First-principles data

According to DFT-LDA, trigonal Ga2NP (P3m1, #156) (-1% biaxial strain in the (0001) plane) has a mean atomic volume of 15 Å³ per atom. According to revPBE, tetragonal Cs2SnClI5 (I4mm, #107) has a mean atomic volume of 54 Å³ per atom. According to PBE0@PBE, GaAlO3 (R3c) (+0.75% biaxial strain in the (10-10) plane) has a calculated lowest direct band-gap energy E_dir of 6.374 eV. In experiments on GaAlO3 (alloy, R-3c), the band gap is 6.45 eV (film, XPS energy-loss onset). According to GGA-PBEsol, spinel MgGa2O4 (Fd-3m) (remark: doubtful: it includes the strain energy of another functional's geometry) has a ΔEf of -2.2 eV per atom. At the MACE-MPA-0 (machine-learned potential) level, Mn3Cu3HgAl5 (P4mm) shows a ΔEf of -0.2 eV per atom. According to GGA-PBEsol, a free-standing 2D crystal of Sb2SeTe2 (-0.75% uniaxial strain along a shortest lattice vector) (remark: doubtful) has an ionisation energy of 4.9 eV. According to GGA-PBEsol, pseudobrookite-type MgTi2O5 (at 6 GPa) has an a-axis length of 3.695 Å, a unit-cell parameter b of 9.599 Å, a c of 9.845 Å, a D_calc of 3.805 g/cc, an average nearest-neighbor distance ⟨dNN⟩ of 1.869 Å and a shortest O–neighbor distance in the first coordination shell of 1.792 Å. As measured, MgTi2O5 (Cmcm) has a = 3.745, b = 9.728, c = 9.99 Å (diffraction, on the paper's own axes). As measured, MgTi2O5 (Cmcm) at ambient pressure has a density of 3.58 g/cm³. According to GW (G0W0 from PBE), Al2AsSb (P3m1) has a calculated lowest direct band-gap energy E_dir of 0.995 eV. At the MACE-MPA-0 (machine-learned potential) level, rhombohedral YSc2Al2N5 (R3m, #160) shows a softest optical mode frequency at q = 0 (negative if unstable) of 106.3 cm⁻¹. According to GGA-PBEsol, delafossite AgInO2 (R-3m) (-3.6% biaxial strain in the (10-10) plane) (remark: without LO-TO splitting) has a top zone-centre optical mode of 657 cm⁻¹. Experimentally, unstrained AgInO2 (3-layer polytype, R-3m) has a highest zone-centre phonon of 614 cm⁻¹ (powder, Raman). At the r²SCAN level, rhombohedral ZrTi2Nb2N5 (R3m, #160) (-3.6% uniaxial strain along [0001]) shows a calculated electronic band gap of 0.0 eV. According to GLLB-SC, defect chalcopyrite ZnGa2Se4 has a me* of 0.16 m0. At the PET-OMat-S (machine-learned potential) level, 8H-SiC (P6_3mc, #186) shows a mean atomic volume of 10 Å³ per atom. In experiments on SiC (P63mc), the volume is 10.34 Å³/atom (8-layer polytype, diffraction). At the HSE level, cubic Ca3VO4 (Pm-3m, #221) shows a calculated electronic band gap of 4.1 eV. At the PBE+D4 level, FeB-type LaSi (at 3 GPa) shows a calculated electronic band gap of 0.0 eV. Experimentally, LaSi (Pnma) at ambient pressure has a band gap of 0 eV (a metal, no gap). According to GGA-PBEsol, Mg2SnGeO6 (R3) has a me* of 0.31 m0. According to SevenNet-l3i5 (machine-learned potential), orthorhombic Ru2P (Pnma, #62) (-0.5% biaxial strain in the (001) plane) has an energy relative to the unstrained structure of 0.243 meV atom⁻¹ and a mean in-plane stress σ∥ (positive = tensile) of -0.561 GPa. According to PBE+D3(BJ), wurtzite AlAs (P6_3mc, #186) (+3% biaxial strain in the (0001) plane, other dimensions held) (remark: without LO-TO splitting) has a top zone-centre optical mode of 344 cm⁻¹. When unstrained AlAs (zinc blende, F-43m) is measured, the highest zone-centre phonon is 363 cm⁻¹ (Raman). At the AM05 level, trigonal ordered Ga0.5Al0.5As (P3m1, #156) (on the lattice of GaAlP2) shows a calculated lowest direct band-gap energy E_dir of 1.529 eV. According to r²SCAN, a free-standing 2D crystal of CaSnF2I2 has a mean 2D Young's modulus of 54.43 N/m. According to PW91, orthorhombic AuCdPb8 (C222, #21) (on the lattice of AuCdIn8) has a calculated electronic band gap of 0.0 eV. According to GGA-PBEsol, hexagonal WMoS2Te2 (P-6m2, #187) (remark: doubtful: it includes the strain energy of another functional's geometry) has a ΔEf of -0.5 eV per atom. According to GGA-PBE, trigonal AlB2P2As (P3m1, #156) has a bulk modulus B0 of 111 GPa. According to GGA-PBE, HfNbO4 (C2/m) has a mean atomic volume of 13 Å³ per atom. According to PET-OMAD-S+D3(BJ) (machine-learned potential), orthorhombic KAgAlF5 (Pmmm, #47) (+3.38% shear strain between [001] and [100]) has an energy relative to the unstrained structure of 0.930 meV atom⁻¹ and a τ of 0.620 GPa. According to PET-OMAD-S (machine-learned potential), cubic Sc4Co7Ge6 (Im-3m, #229) (+0.8% uniaxial strain along [111]) has an energy relative to the unstrained structure of 0.662 meV atom⁻¹ and a stress along the uniaxial loading direction (positive for tension) of 1.943 GPa. At the HSE06@PBE level, HfSnO4 (Cmmm) (-0.8% biaxial strain in the (010) plane) shows a calculated lowest direct band-gap energy E_dir of 4.335 eV. According to r²SCAN, BeCo (Pm-3m) has a magnetic moment per atom of 0.2 μ_B/atom. At the GGA-PBEsol level, orthorhombic SrBi2 (Cmcm, #63) shows a ΔEf of -0.6 eV per atom. At the GGA-PBEsol level, hexagonal TiSiC2 (P6_3mc, #186) shows a D_calc of 3.586 g/cc, an average nearest-neighbor distance ⟨dNN⟩ of 1.928 Å, an a-axis length of 3.170 Å, a c of 10.64 Å and an average distance from the Ti site to its 4 nearest neighbors of 2.010 Å. According to GFN1-xTB (tight binding), NaCl-type GaP has a total energy per atom referenced to the zinc-blende (B3) structure of 348.6 meV atom⁻¹. At the PBE+D3(BJ) level, monoclinic Re4S4SeTe3 (Pm, #6) shows a mean atomic volume of 20 Å³ per atom.